[r2SCAN meta-GGA] Ga₃AlCd₂Se₈ [#5]: electron effective mass = 0.18 m0
[PET-OMat-S (machine-learned potential)] Ba2CuO3 [Immm]: mean atomic volume = 17.6 Å³ per atom
[DFT (PBE)] ordered Cd₀.₈Hg₀.₂Te (100) surface [#44], 7.0 Å thick layer: computed Eg = 1.26 eV [experiment: bulk Cd0.8Hg0.2Te (alloy, F-43m): band gap 1.05 eV (300 K, optical transmission)]
[PBE0@PBE] β-gallium(II) sulfide: computed smallest direct gap = 3.274 eV [experiment: smallest direct gap 2.92 eV (modulated reflectance at room temperature)]
[DFT (PBEsol)] FeCuBaYO₅ [#99], N at the O position (N_{O}) (5-fold site), 10% N doping (remark: doubtful): DOS near EF (about ±0.4 eV) = 0.294 states/eV per atom, spin polarisation in the vicinity of the Fermi level = -4.46 %
[LAK] Si2GeSn [R3m], Bi substituting for Sn, 1 in 7 (remark: doubtful): DOS near EF (about ±0.4 eV) = 0.167 states/eV per atom
[EAM (force field)] TiTa [Cmmm], (100) surface, 9.7 Å film: γ_surf = 1.93 J/m2
[vdW-DF-cx] GeSiO4 [P21/c], (010) surface, 8.6 Å film: electron affinity = 5.51 eV
[DFT-LDA] NbHfN₂ (112̄0) surface [#164], 6.0 Å thick layer: DOS near EF (about ±0.2 eV) = 0.637 states/eV per atom
[DFT (PBE)] inverse Heusler RuMn₂Si [#216] (remark: doubtful): magnetic moment per atom = 0.50 Bohr magnetons per atom
[DFT (PBEsol)] C11b NbSi2 [I4/mmm], neutral Nb vacancy, 27-atom cell, Si-rich: ΔEf = 3.09 eV
[DFT (PBEsol)] MgZn7O8 [Amm2], neutral O vacancy (site 1 of 5), 32-atom cell, from the pure elements: ΔEf = 3.79 eV
[DFT (PBEsol)] Ag₂InMg₃Sr₂ [#107] (remark: doubtful: the cell and its end members may not have kept one structure): SrMg₂Ag–SrIn₂Ag mixing energy (P4/mmm endmembers as reference) = -11.40 meV per atom
[DFT (PBEsol)] theta-tantalum mononitride (112̄0) surface, 8.8 Å thick layer: DOS near EF (about ±0.2 eV) = 0.517 states/eV per atom
[DFT-LDA] Ga₅AlAs₆ (010) surface [#8], 12.2 Å thick layer: IP = 5.06 eV
[MACE-MPA-0 (machine-learned potential)] TiLiO₂ (110) surface [#123], 8.4 Å thick layer: γ_surf = 0.44 J/m2